Task: estimate the DFT-PBEsol result for the (11-20) surface of La2CoNi (space group R3m) (4.0 Å film) (remark: doubtful: it includes the strain energy of another functional's geometry).
Answer: E_surf 1.29 J/m2

Q: What does HSE06@PBE give for ordered In0.5Ga0.5P (space group P3m1, no. 156)?
A: The theoretical E_gap is 1.18 eV.
Experimentally, In0.5Ga0.5P (alloy, F-43m) has a band gap of 1.9 eV (295 K).